[PBEsol] ordered Zr0.25Ti0.75Si (Pm), neutral Zr antisite on the Ti site (Zr_Ti) (site 2 of 3), 32-atom cell: mean outward relaxation of the nearest neighbours around the defect = 0.053 Å, greatest distance moved by any host atom = 0.074 Å
[revPBE] Al3N2P (P3m1): density of states N(E) averaged over approximately EF ± 0.4 eV = 0.110 states/eV per atom
[PBEsol] ScAlO3 (R3c): E_f = -3.34 eV atom⁻¹
[r²SCAN] YMn2GeC(100) slab (Cmcm), 7.4 Å film (remark: doubtful: it includes the strain energy of another functional's geometry): E_surf = 1.92 J m-2
[LDA] orthorhombic InS(010) slab, 5.3 Å film: calculated energy gap = 0.00 eV; vs experiment: bulk InS (orthorhombic, Pnnm): band gap = 2.07 eV (4.2 K)
[PBEsol] L10 NiFe (P4/mmm), (110) surface, 8.7 Å film: average nearest-neighbor distance ⟨dNN⟩ = 2.439 Å, vertical distance between the film's topmost and bottommost nuclei = 6.966 Å, shortest nearest-neighbor distance = 2.421 Å
[HSE06] Pb2SnSe3(100) slab (Immm), 4.3 Å film: calculated energy gap = 1.99 eV; vs experiment: Pb2SnSe3 (alloy, Fm-3m): band gap = 0.1 eV (film, doped, 2 K, infrared Landau-level magneto-spectroscopy)
[PBE] MoSiC2 (R3m): density of states N(E) averaged over approximately EF ± 0.2 eV = 0.406 states/eV per atom, mean Fermi velocity ⟨vF⟩ = 2.995 10⁵ m/s
[PBE] TiWNi4(100) slab (C2/m), 11.7 Å film: density of states N(E) averaged over approximately EF ± 0.2 eV = 0.950 states/eV per atom
[SevenNet-l3i5 (machine-learned potential)] L10 NiPt(110) slab (P4/mmm), 3.8 Å film: E_surf = 1.73 J m-2
[r2SCAN+rVV10] KCNS(010) slab (Pbcm), 9.9 Å film: valence band maximum below the vacuum level = 6.21 eV
[GLLB-SC] ordered ZrGe0.5Si1.5N4 (R3m): conduction-band effective mass = 0.24 mₑ